Simulation summary

- cubic Zr6NbS8 [Fm-3m]: r2SCAN meta-GGA (remark: the magnetic order is undecided) largest atomic magnetic moment 0.44 μB, saturation magnetization 0.01 T, modulus of the electron spin polarization P(EF) 12 %
- orthorhombic Zn10Ni3O16 [Cmce]: r2SCAN+U largest atomic magnetic moment 0.77 μB, saturation magnetization 0.01 T, modulus of the electron spin polarization P(EF) 60 %, FM stabilisation energy against the most favourable competing order 9 meV per magnetic atom
- Bi2MnTe4 [R-3m]: r2SCAN+rVV10 largest atomic magnetic moment 4.47 μB, saturation magnetization 0.00 T, FM stabilisation energy against the most favourable competing order -2 meV per magnetic atom [experimental value: ordered moment = 4.04 μB (for Mn, 10 K, neutron powder diffraction)]
- hexagonal Ni3Pt [P63/mmc]: r2SCAN meta-GGA largest atomic magnetic moment 0.90 μB, saturation magnetization 0.70 T, modulus of the electron spin polarization P(EF) 66 %, FM stabilisation energy against the most favourable competing order 48 meV per magnetic atom [experimental value: Ni0.75Pt0.25 (alloy): saturation moment per atom = 0.44 μB]
- hexagonal V3N [P6322]: r2SCAN meta-GGA (remark: the magnetic order is undecided) largest atomic magnetic moment 0.08 μB, saturation magnetization 0.09 T, modulus of the electron spin polarization P(EF) 8 %, FM stabilisation energy against the most favourable competing order 1 meV per magnetic atom
- hexagonal ErCoGe [P-62m]: r2SCAN meta-GGA (remark: 4f moments left out; the magnetic order is undecided) largest atomic magnetic moment 1.66 μB, saturation magnetization 0.00 T, modulus of the electron spin polarization P(EF) 0.00 %, FM stabilisation energy against the most favourable competing order -85 meV per magnetic atom
- monoclinic Ba7PbMn6O20 [Cm]: r2SCAN+U (remark: the magnetic order is undecided) largest atomic magnetic moment 2.54 μB, saturation magnetization 0.00 T, FM stabilisation energy against the most favourable competing order -15 meV per magnetic atom
- hexagonal CoReN2 [P63/mmc]: r2SCAN meta-GGA largest atomic magnetic moment 1.88 μB, saturation magnetization 0.00 T, modulus of the electron spin polarization P(EF) 0.00 %, FM stabilisation energy against the most favourable competing order -61 meV per magnetic atom
- orthorhombic cobalt monogermanide (CoGe) [Pnma]: r2SCAN meta-GGA largest atomic magnetic moment 1.03 μB, saturation magnetization 0.00 T, FM stabilisation energy against the most favourable competing order -55 meV per magnetic atom
- rhombohedral YBi3Mn4O14 [R32]: r2SCAN+U largest atomic magnetic moment 2.71 μB, saturation magnetization 0.00 T, FM stabilisation energy against the most favourable competing order -5.2 meV per magnetic atom
- Fe3Co4 [I4/mmm]: r2SCAN meta-GGA largest atomic magnetic moment 3.06 μB, saturation magnetization 2.35 T, modulus of the electron spin polarization P(EF) 26 %, FM stabilisation energy against the most favourable competing order 93 meV per magnetic atom
- ZnNiMn2O6 [R3]: r2SCAN+U largest atomic magnetic moment 2.62 μB, saturation magnetization 0.48 T, FM stabilisation energy against the most favourable competing order -36 meV per magnetic atom